Computed values

BaLiSScSe₂ (space group #63) (biaxially strained by +2% in the (100) plane) was studied in DFT-HSE06, where its cell volume per atom equals 24 Å³/atom.
full-Heusler AlCo₂Mn (biaxially strained by -0.8% in the (001) plane) was studied in DFT (LDA), where its magnetic moment equals 1.0 μ_B/atom. As measured, unstrained AlCo2Mn (Fm-3m) has a saturation moment per atom of 1.018 μB.
Within DFT-HSE06, IrN₂RhSr₂ (space group #47) is found to have a calculated band gap of 0.0 eV.
Ag₂CdSeSiTe₃ (space group #8) (biaxially strained by -3.6% in the (100) plane) was studied in PET-OMat-S (machine-learned potential), where its cell volume per atom equals 30 Å³/atom.
Ge₃S₂Sn₂Te₃ (space group #8) (-1% axial strain in the [100] direction) was studied in DFT-HSE06 (remark: without LO-TO splitting), where its maximum zone-center phonon frequency (no LO-TO splitting) equals 253 cm⁻¹.
NaIrSSe (space group R3m) was studied in DFT-PBEsol, where its E_form equals -0.5 eV atom⁻¹.
LiNbIrTl (space group F-43m) was studied in DFT-PBEsol, where its cell volume per atom equals 16 Å³/atom.
Within DFT-PBEsol, Ba2Sr2AsBiO (space group Imm2) is found to have an electron effective mass m* of 0.19 mₑ.
CHfSZr (space group #187) was studied in DFT-PBEsol, where its calculated band gap equals 0.0 eV.
ordered InAs₀.₈Sb₀.₂ (space group #82) (shear strain of +2.4% between the [001] and [110] directions) was studied in GFN1-xTB (tight binding), where its lowest zone-centre optic mode frequency (negative when imaginary) equals 23.54 cm⁻¹.
Within MS-PBEl, AgBaCuSr (space group #216) is found to have a cell volume per atom of 31 Å³/atom.
Within MACE-MPA-0 (machine-learned potential), C₂NTi₃ (space group #164) is found to have a B_0 of 281 GPa.
Within DFT-PBEsol, Ca₂HgSSe₂ (space group #36) is found to have a lowest zone-centre optic mode frequency (negative when imaginary) of 31.46 cm⁻¹, a relative permittivity ε_r (electronic contribution, averaged over directions) of 5.845 and a long-wavelength index of refraction (isotropic average) of 2.418.
Within vdW-DF2, BPt₆Y₂ (space group #225) is found to have a cell volume per atom of 18 Å³/atom.
ordered MgS₀.₅Se₀.₅ (space group #115) was studied in DFT-PBEsol, where its calculated minimum direct band gap equals 0.995 eV.
IrRu₃Sc₂ (space group #166) was studied in DFT-HSE06 (remark: without LO-TO splitting), where its maximum zone-center phonon frequency (no LO-TO splitting) equals 288 cm⁻¹.
Sc4Pd3PtBi4 (space group P-43m) was studied in DFT-r2SCAN, where its B_0 equals 99 GPa.
GaInO₆Sc₂ (space group #164) (-2% axial strain in the [0001] direction) was studied in DFT-r2SCAN, where its lowest zone-centre optic mode frequency (negative when imaginary) equals 76.33 cm⁻¹.
dehydroxylated pyrophyllite (Al2Si4O11) (space group P-1) (+0.75% biaxial strain in the (001) plane) was studied in GW (G0W0@PBEsol), where its calculated minimum direct band gap equals 7.177 eV.
Within DFT-HSE06, As₃PSiSnZn₂ (space group #1) is found to have a ρ_calc of 4.846 g/cm3, an average nearest-neighbor distance of 2.372 Å, a cell length a of 5.691 Å, a cell parameter along the b axis of 5.707 Å, a lattice constant c of 6.903 Å and an As–neighbour distance averaged over the 4 closest atoms of 2.482 Å.
Within DFT-r2SCAN, CdPd₂V (space group #123) is found to have an E_form of -0.3 eV atom⁻¹.
Within DFT-r2SCAN, Cs2ThCl4Br2 (space group C2/m) is found to have a static dielectric constant κ of 8.
AlCuIrNi (space group #216) was studied in DFT-r2SCAN, where its density of states N(E) averaged over approximately E_F ± 0.2 eV equals 0.432 states/eV per atom and its Fermi velocity averaged over the Fermi surface equals 4.718 10⁵ m/s.
Within DFT-HSE06, LiO₆Sc₂Ta (space group #146) (biaxially strained by +0.75% in the (0001) plane) is found to have a cell volume per atom of 12 Å³/atom.
Within rVV10, ZrAs2O6F2 (space group P-3m1) (at 8 GPa) is found to have a lowest zone-centre optic mode frequency (negative when imaginary) of -34.35 cm⁻¹.
Within DFT (LDA), Ni4AlGe3 (space group Im-3m) is found to have a density of states N(E) averaged over approximately E_F ± 0.4 eV of 0.400 states/eV per atom, a VRH shear modulus G of 33.98 GPa, a polycrystalline Young's modulus (Hill) of 95.61 GPa, an enthalpy of mixing ΔH_mix from the Pm3̄m end members NiAl and NiGe of 1.171 meV/atom, a VRH Poisson's ratio of 0.407 and a v_L (polycrystal) of 5.105 km s⁻¹.
Within MACE-MPA-0 (machine-learned potential), BaCaO₃Pt (space group #12) is found to have a lowest zone-centre optic mode frequency (negative when imaginary) of 69.85 cm⁻¹.
Within DFT-r2SCAN, LuZnPO (space group R-3m) (-2.4% uniaxial strain along [1-100]) (remark: without LO-TO splitting) is found to have a maximum zone-center phonon frequency (no LO-TO splitting) of 490 cm⁻¹.
BiO₆ScZn₂ (space group #146) was studied in DFT-PBEsol (remark: doubtful), where its hole effective mass (harmonic mean over directions) equals 3.216 mₑ.
Mo₂S₈SnTi (space group #10) was studied in r²SCAN+D3(BJ), where its magnetic moment equals 0.3 μ_B/atom.
Within HLE17, CCuNO (space group #63) is found to have a calculated minimum direct band gap of 2.944 eV.
Within AM05, Ba₂CdSr₂Zn (space group #38) is found to have a density of states N(E) averaged over approximately E_F ± 0.4 eV of 0.961 states/eV per atom.